DFT results

## Co2RhNiP2 in P-62m, at 10 GPa
DFT (PBE) results
volume: 11 Å³ per atom

## γ′-Fe<sub>4</sub>C, uniaxially strained by +2.4% along [110]
DFT (PBE) results
volume: 11 Å³ per atom

## Fe2PtPd3Ni2 in Pmm2
SevenNet-l3i5 (machine-learned potential) results
volume: 14 Å³ per atom

## rock-salt ZrN in Fm-3m
PW91 results
volume: 12 Å³ per atom
measured: volume = 11.99 Å³/atom (diffraction)

## Ni<sub>10</sub>Zn<sub>3</sub>Si<sub>3</sub> in Amm2
MACE-MPA-0 (machine-learned potential) results
volume: 11 Å³ per atom

## MgCdHg<sub>2</sub>Te<sub>4</sub> in Pmm2, uniaxially strained by +1.5% along [001]
r2SCAN meta-GGA results
volume: 35 Å³ per atom

## InAlPSb in Pmm2, at 1 GPa
DFT (PBEsol) results
volume: 21 Å³ per atom

## cubic potassium hexabromostannate(IV) in Fm-3m
RPBE results
volume: 37 Å³ per atom

## MnS (manganese monosulfide) in R-3m
CHGNet 0.3.0 (machine-learned potential) results
volume: 17 Å³ per atom
measured: MnS (F-43m): volume = 21.95 Å³/atom (diffraction)

## spinel cadmium aluminum oxide in Fd-3m
MACE-MPA-0 (machine-learned potential) results
volume: 11 Å³ per atom

## ordered Sn<sub>0.25</sub>Si<sub>0.25</sub>Ge<sub>0.5</sub> in I-42d, uniaxially strained by +1% along [001]
DFT (PBE) results
volume: 26 Å³ per atom

## ilmenite sodium metaantimonate in R-3
DFT (PBE) results
volume: 14 Å³ per atom
measured: volume = 12.92 Å³/atom (diffraction)

## Ni8GeSi7 in Cm
MACE-MPA-0 (machine-learned potential) results
volume: 12 Å³ per atom

## Li<sub>3</sub>Mg<sub>5</sub> in P3m1
DFT (PBEsol) results
volume: 21 Å³ per atom

## Sc2Al2Sn in P4/mbm
DFT (PBE) results
volume: 21 Å³ per atom

## WMo2ReS8 in P-6m2, No. 187, uniaxial strain ε = +3% along [11-20]
PBE+D3(BJ) results
volume: 17 Å³ per atom

## β-elemental tin in I4<sub>1</sub>/amd
PET-MAD-S 1.6 (machine-learned potential) results
volume: 28 Å³ per atom
measured: volume = 27.06 Å³/atom (298 K, diffraction)

## Fe<sub>6</sub>Co<sub>6</sub>PtNi in P4mm
EAM (force field) results
volume: 11 Å³ per atom

## BeSc2P2S in P-6m2
DFT (PBE) results
volume: 21 Å³ per atom

## Cs<sub>4</sub>ZrSnI<sub>12</sub> in R-3m, (11-20) biaxial strain, ε = +1.5%
DFT (PBE) results
volume: 49 Å³ per atom

## AlBAs<sub>2</sub> in P-6m2
r2SCAN+D3(BJ) results
remark: doubtful: it relaxed to a cell whose proportions differ from the given one's by over 8%
volume: 23 Å³ per atom

## La3V5SnO14 in C2
PBE+U results
volume: 14 Å³ per atom

## LaYRu6Sn4 in P6/mmm
PET-OMat-S (machine-learned potential) results
volume: 20 Å³ per atom

## SiGe in Cm
PET-OMAD-S (machine-learned potential) results
volume: 21 Å³ per atom

## ScZnInC<sub>2</sub> in P-4m2
DFT (PBE) results
volume: 16 Å³ per atom

## Mg<sub>2</sub>ZnO<sub>3</sub> in P-3m1, (0001) biaxial strain, ε = -0.8%
rigid-ion Morse (force field) results
volume: 9 Å³ per atom

## FeGa<sub>3</sub> (iron trigallide) in P4<sub>2</sub>/mnm
r2SCAN meta-GGA results
volume: 16 Å³ per atom
measured: volume = 16.12 Å³/atom (diffraction)

## ordered W<sub>0.25</sub>Mo<sub>0.75</sub> in Cmmm, uniaxially strained by -4.5% along [010]
DFT (PBEsol) results
volume: 15 Å³ per atom

## BiSb (bismuth antimonide) in F-43m
PET-MAD-S 1.6 (machine-learned potential) results
volume: 45 Å³ per atom

## Nb<sub>2</sub>P<sub>5</sub> in Pnma, (001) biaxial strain, ε = -0.5%
DFT (PBE) results
volume: 16 Å³ per atom

## W<sub>3</sub>VGeSi<sub>7</sub> in I4mm
DFT (PBEsol) results
volume: 13 Å³ per atom

## GeSiCSn in Pmm2, at 4 GPa
PBE+D3 results
volume: 18 Å³ per atom